orthorhombic SrLuO(BO₃) (Pnma, orthorhombic)
functional: r²SCAN
cell volume per atom: 13.3 Å3/atom

rhombohedral Li₃MnH₆ (R3̄, rhombohedral)
functional: r²SCAN
cell volume per atom: 8.2 Å3/atom

hexagonal Y₅Sn₃ (P6₃/mcm, hexagonal)
functional: r²SCAN
cell volume per atom: 28.6 Å3/atom
lab value: volume = 28.03 Å³/atom (diffraction)

triclinic NaNiVO₅ (P1̄, triclinic)
functional: r²SCAN
cell volume per atom: 11.2 Å3/atom